DFT results

V-Cr compound V8Cr [I4/mmm, #139]; PET-OMat-S (machine-learned potential); atomic volume: 13 Å³ per atom
Cd2Mg4S3Se3 [P1, #1]; DFT-r2SCAN; atomic volume: 25 Å³ per atom
Hf-Zn-Al compound Hf2Zn3Al3 [Pmmm, #47]; PET-OMat-S (machine-learned potential); atomic volume: 17 Å³ per atom
Ta2B [I4/mcm], +3% biaxial strain in the (001) plane; DFT (LDA); atomic volume: 14 Å³ per atom; vs measured: unstrained Ta2B (I4/mcm): volume = 13.56 Å³/atom (diffraction)
chalcopyrite CdGeP2, +2.4% biaxial strain in the (110) plane; DFT-r2SCAN; atomic volume: 23 Å³ per atom; vs measured: unstrained CdGeP2 (I-42d): volume = 22.15 Å³/atom (diffraction)
Co-Pt-Ni compound CoPtNi6 [P-6m2, #187]; r²SCAN+rVV10; atomic volume: 11 Å³ per atom
SnPt3S4Se4 [P3m1]; r²SCAN+D3(BJ); atomic volume: 21 Å³ per atom
Co-Cu compound CoCu2 [I4/mmm, #139]; DFT-PBEsol; atomic volume: 11 Å³ per atom
CdLi2STe [P3m1, #156], +3% biaxial strain in the (0001) plane; DFT-PBEsol; atomic volume: 22 Å³ per atom
GeO3Sn [R-3, #148], +1% uniaxial strain along [11-20]; rev-vdW-DF2; atomic volume: 15 Å³ per atom
TiSSe [I212121], +1% uniaxial strain along [010]; DFT-PBEsol; atomic volume: 26 Å³ per atom
strontium lanthanum aluminum germanide SrLa2Al2Ge4 [P-1, #2], C2/m order; PET-MAD-S 1.6 (machine-learned potential); atomic volume: 24 Å³ per atom